orthorhombic HfSnO$_4$ (space group Cmmm) / r²SCAN / lowest ω$_{opt}$(Γ) (< 0 if imaginary) 123.0 cm^-1 / direction-averaged lattice contribution to the thermal conductivity at 300 K 34.10 W/m-K / average κ$_L$ at 300 K (isotopically pure) 34.77 W/m-K
orthorhombic Nb$_2$CSi (space group Pmn2$_1$) / MS1 / ΔH$_f$ -0.32 eV/atom
rock-salt AlSb (space group Fm-3m) / rev-vdW-DF2 / mean atomic volume 23.8 Å3/atom [observed: AlSb (F-43m): volume = 28.86 Å³/atom (diffraction)]
monoclinic SnZrSi$_2$O$_7$ (space group C2), on the lattice of SnZrGe2O7 / MACE-MPA-0 (machine-learned potential) / lowest ω$_{opt}$(Γ) (< 0 if imaginary) -40.52 cm^-1
tetragonal Cu$_2$AlGaTe$_4$ (space group I$\bar{4}$) / PET-OMAD-S (machine-learned potential) / ΔH$_f$ -0.25 eV/atom
Sr2Si3Al (space group P-6m2) / r²SCAN / ρ$_{ab}$ (phonon-limited, 300 K) 35.47 micro-ohm cm / phonon-limited resistivity along the c axis at 300 K 128.9 micro-ohm cm / electron-phonon coupling constant λ 0.921 / conduction-electron mean free path at 300 K 3.837 nm
rhombohedral SnHfO$_3$ (space group R3m) / HSE06 / theoretical band gap E$_g$ 3.69 eV
monoclinic HgPbZn$_3$S$_3$Te$_2$ (space group Cm) / GGA-PBEsol / mean atomic volume 25.7 Å3/atom
cubic Pd$_3$In (space group Pm$\bar{3}$m), -0.8% uniaxial strain along [110] / r²SCAN (remark: without LO-TO splitting) / highest phonon wavenumber at q = 0 (without LO–TO splitting) 198 cm^-1
trigonal BaSrZn$_2$Si$_2$ (space group P$\bar{3}$m1) / GGA-PBEsol / bulk elastic modulus 53 GPa
trigonal CaMg$_5$As$_4$ (space group P$\bar{3}$m1) / LDA / ΔH$_f$ -0.81 eV/atom
Ni2FeMgC (space group No. 123), -1.5% uniaxial strain parallel to [100] / r²SCAN (remark: doubtful) / energy relative to the unstrained structure 2.062 meV per atom / uniaxial stress (+ tensile, − compressive) -4.151 GPa
tetragonal O (oxygen) (space group P4$_2$/mnm) / rVV10 (remark: doubtful: two programs disagree under rVV10) / mean atomic volume 16.7 Å3/atom
orthorhombic Sr$_2$Ru$_2$NiIrAs$_4$ (space group C222), -1.2% biaxial strain in the (010) plane / r²SCAN / distance from ruthenium to the furthest atom in its first coordination sphere 2.408 Å / perpendicular strain ε$_⊥$ along the (010) normal 1.534 %
HgZn2S2Te (space group P3m1) / GGA-PBEsol / arithmetic mean of the Voigt and Reuss shear moduli 21.92 GPa / Young's modulus E in the Hill approximation 58.60 GPa / elastic tensor component C$_{11}$ 92.35 GPa / elastic tensor component C$_{12}$ 44.28 GPa / elastic tensor component C$_{13}$ 39.56 GPa / elastic tensor component C$_{33}$ 107.4 GPa
cubic V$_4$Co$_4$Si$_3$Ge (space group P$\bar{4}$3m) / LDA (remark: doubtful) / reciprocal of the direction-averaged inverse hole effective mass 0.656 m₀
hexagonal SrCa$_2$I$_6$ (space group P$\bar{6}$) / GGA-PBEsol (remark: doubtful) / reciprocal of the direction-averaged inverse hole effective mass 0.819 m₀
tetragonal HgCdZn$_2$Te$_4$ (space group P$\bar{4}$m2) / HSE06 / theoretical band gap E$_g$ 1.30 eV
orthorhombic PtCuPS$_2$ (space group Cmc2$_1$) / r²SCAN (remark: doubtful: the gap is so narrow that the bands may be crossed or inverted) / theoretical band gap E$_g$ 0.13 eV
AgAs3O6 (space group P2/m) / AM05 / D(E) averaged from about 0.2 eV below to about 0.2 eV above E$_F$ 0.331 states/eV per atom
monoclinic Ag$_2$HgGeSe$_3$Te (space group Cm), at 2 GPa / r2SCAN+SOC / mean atomic volume 26.4 Å3/atom
monoclinic BaCu$_2$SiSe$_2$Te$_2$ (space group C2) / PET-OMat-S (machine-learned potential) / bulk elastic modulus 30 GPa
monoclinic Cd$_4$MgZnSe$_5$Te (space group Cm) / HSE06 / highest phonon frequency at q = 0 for the cell used in the calculation 291.4 cm^-1 / Cd$_4$Zn$_2$Se$_5$Te–Cd$_4$Mg$_2$Se$_5$Te mixing energy (Cm endmembers as reference) 8.725 meV per atom
hexagonal W$_2$AlC (space group P6$_3$/mmc), on the lattice of Ti2AlC / GGA-PBEsol / intrinsic resistivity at 300 K 36.3 micro-ohm cm